Calculated properties

According to DFT (LDA), NiPd2Ta (P4/mmm) (-3.6% biaxial strain in the (001) plane, other dimensions held) has a net magnetic moment of 0.00 μB per atom.
According to hybrid DFT (HSE06), Au3AgZn2 (P4/mmm) (on the lattice of Au3AgCu2) has a calculated band gap of 0.00 eV.
At the DFT (r2SCAN) level, W2Co2TiHf (Imm2) shows a density of states within about 0.2 eV of the Fermi level of 1.128 states/eV per atom.
According to HISS, Ga2Mn2YC (P4/mmm) (-3% uniaxial strain along [100]) has a calculated band gap of 0.00 eV.
According to DFT-PBEsol, VTiZr2N4 (P3m1) has a density of states within about 0.2 eV of the Fermi level of 0.529 states/eV per atom, a shear modulus (Hill average) of 134.9 GPa, a Young's modulus (Hill average) of 348.5 GPa, an elastic constant C11 of 496.0 GPa, an elastic constant C12 of 154.6 GPa and an elastic constant C13 of 159.0 GPa.
At the HISS level, chalcopyrite copper aluminium disulphide (I-42d) (+3% uniaxial strain along [001], other dimensions held) shows a calculated smallest direct gap of 3.662 eV. As measured, CuAlS2 (I-42d) has a band gap of 3.55 eV (as the free exciton's energy, at 10 or 77 K, by photoluminescence, on a single crystal).
According to PET-OMAD-S (machine-learned potential), Al4GaN5 (I4/m) (+1% uniaxial strain along [001]) has a mean lattice thermal conductivity at 300 K of 23.13 W/(m K), a lattice thermal conductivity across the c axis at 300 K of 22.31 W/(m K), a lattice thermal conductivity along the c axis at 300 K of 24.78 W/(m K) and a mean lattice thermal conductivity at 300 K with a single isotope of each element of 23.28 W/(m K).
According to DFT (r2SCAN), K4NiP2S8 (P-1) has a lowest optical phonon at the zone centre (negative if imaginary) of 29.54 cm⁻¹.